When MnNiO2 in Cmmm (under 12 GPa) is calculated with PBEsol, the lowest optical phonon at the zone centre (negative if imaginary) is -61.02 cm⁻¹.
We ran r2SCAN on rhombohedral double perovskite Ba2BiTaO6 ((10-10) biaxial strain, ε = +1%) and found that its static permittivity is 126.8.
We ran HSEsol on Mn2CoSn3 in Cmmm and found that its net moment is 1.53 μB/atom.
When AlCoB in P4/nmm is calculated with PBEsol, the resistivity times mean free path, ρλ (in the basal plane) is 10.04 10⁻¹⁶ Ω m², the resistivity times mean free path, ρλ (along c) is 10.98 10⁻¹⁶ Ω m², the Poisson's ratio (Hill average) is 0.246, the longitudinal speed of sound in a polycrystal is 8.309 km/s, the transverse speed of sound in a polycrystal is 4.824 km/s and the elastic Debye temperature is 737.1 K.
When Sc2PO in R-3m is calculated with N12, the resistivity times mean free path, ρλ (in the basal plane) is 13.72 10⁻¹⁶ Ω m² and the resistivity times mean free path, ρλ (along c) is 11.21 10⁻¹⁶ Ω m².
We ran rev-vdW-DF2 on K3MgZnBiO6 in C2 and found that its calculated band gap is 1.77 eV.
When InAlGaP2Sb in Cm is calculated with r2SCAN, the density is 4.388 g/cm³, the mean distance to the nearest neighbour is 2.465 Å, the lattice constant a is 18.06 Å, the lattice constant b is 4.120 Å, the lattice constant c is 8.280 Å and the β of the conventional cell is 103.9 °.
When Ti2RuSi2 in Immm ((001) biaxial strain, ε = +0.8%) is calculated with HSE06 (remark: without LO-TO splitting), the top optical phonon is 494 cm-1.
When AlTe in P-3m1 is calculated with HSE06+D3, the lowest optical phonon at the zone centre (negative if imaginary) is 49.92 cm⁻¹.
When ordered TaSi0.5Ge0.5 in P2/m is calculated with LDA+SOC (remark: doubtful: it includes the strain energy of another functional's geometry), the energy of formation is -0.19 eV/atom.
We ran LDA on B2 PdCu in Pm-3m (-1.5% biaxial strain in the (111) plane) (remark: without LO-TO splitting) and found that its top optical phonon is 249 cm-1.
We ran PBEsol on ordered Sn0.25Ge0.125Si0.625 in P-42m and found that its shear modulus (Hill average) is 45.93 GPa, its Young's modulus (Hill average) is 113.8 GPa, its elastic constant C11 is 117.5 GPa, its elastic constant C12 is 49.82 GPa, its elastic constant C13 is 50.11 GPa and its elastic constant C33 is 119.5 GPa.
We ran HSE06+BSE on MgSc2SnO6 in R3 (under 12 GPa) and found that its refractive index at 589 nm with excitons is 2.091.
We ran LDA on InAl2P3 in Pmn21 and found that its volume is 21.5 Å³/atom.
When TlRbSe in F-43m (on the lattice of CsRbSe) is calculated with HSE06, the calculated band gap is 2.05 eV.
When Rh2PdAuNi4Ge4 in I4mm ((001) biaxial strain, ε = +0.8%) is calculated with r2SCAN, the density of states within about 0.4 eV of the Fermi level is 0.313 states/eV per atom, the energy relative to the unstrained cell is 1.401 meV/atom and the mean in-plane stress, positive in tension is 2.001 GPa.
We ran PET-MAD-S 1.6 (machine-learned potential) on Si2N2O in Cmc21 ((100) biaxial strain, ε = +1.6%) and found that its mean lattice thermal conductivity at 300 K is 74.83 W/(m K) and its mean lattice thermal conductivity at 300 K with a single isotope of each element is 76.09 W/(m K).
When ordered YTlS0.5Se1.5 in P3m1 is calculated with HSE06, the calculated smallest direct gap is 2.978 eV.
When TiPt2Se3Te3 in P3m1 is calculated with LDA, the density of states within about 0.2 eV of the Fermi level is 0.348 states/eV per atom.
When La2Pd2O5 in P42/m is calculated with r²SCAN+D3(BJ)-ATM, the mean electronic relative permittivity is 6.580 and the long-wavelength refractive index (mean over directions) is 2.565.
When Ti3VC2 in R-3m (in the unit cell of Ti3TaC2) is calculated with r2SCAN, the density of states within about 0.4 eV of the Fermi level is 0.710 states/eV per atom.
When Zn7Se4S2Te in Cm is calculated with PBEsol, the volume is 22.1 Å³/atom.
When ordered CaAuP0.5Sb0.5 in P3m1 (under 1 GPa) is calculated with SevenNet-l3i5 (machine-learned potential) (remark: without LO-TO splitting), the top optical phonon is 187 cm-1.
When Sc4As3S in Cmmm is calculated with WC (remark: doubtful: it includes the strain energy of another functional's geometry), the energy of formation is -1.59 eV/atom.
When LaHS2 in P21/m is calculated with r2SCAN (remark: without LO-TO splitting), the top optical phonon is 2676 cm-1.
When HfZr2TiO8 in P-42m (+0.5% biaxial strain in the (100) plane) is calculated with GW (G0W0@r²SCAN), the calculated smallest direct gap is 5.365 eV.
We ran LDA on LaBiAl2O6 in Imm2 (remark: doubtful: this method may have relaxed the cell to another structure than the given one) and found that its mean electron mass is 0.31 m_e.
We ran r2SCAN on BaOsAsO6 in P312 (remark: not the ground state) and found that its volume is 14.5 Å³/atom.
When ordered In0.75Ga0.25P0.5Sb0.5 in C2 is calculated with evGW@r²SCAN, the calculated smallest direct gap is 0.945 eV.
When Th3N4 in R-3m is calculated with optB86b-vdW, the volume is 16.8 Å³/atom. Experimentally, it has a volume of 16.94 Å³/atom (diffraction).
When FeTe5 in C2/m is calculated with r2SCAN (remark: doubtful), the volume is 31.1 Å³/atom.
When Pt7Ni in Fm-3m is calculated with HSE06, the lowest optical phonon at the zone centre (negative if imaginary) is 77.20 cm⁻¹.